Sc2CuAgSn2S6 in Cm (+2% uniaxial strain along [100]) was studied in GW (G0W0 from r2SCAN), where its computed bandgap equals 1.62 eV.

Within PBEsol, Cs2KAl3Bi3H3 in R3 (remark: doubtful) is found to have a static dielectric constant ε0 of 13.4.

Within PET-OMat-S (machine-learned potential), FeCo3Sn8 in P422 is found to have an E_form of -0.04 eV/atom.

pseudowollastonite-type strontium metasilicate was studied in HSE06+BSE, where its refractive index at 589 nm including excitonic effects equals 1.694. In experiments on it, the refractive index is 1.596 (at 656 nm, least principal value, immersion method).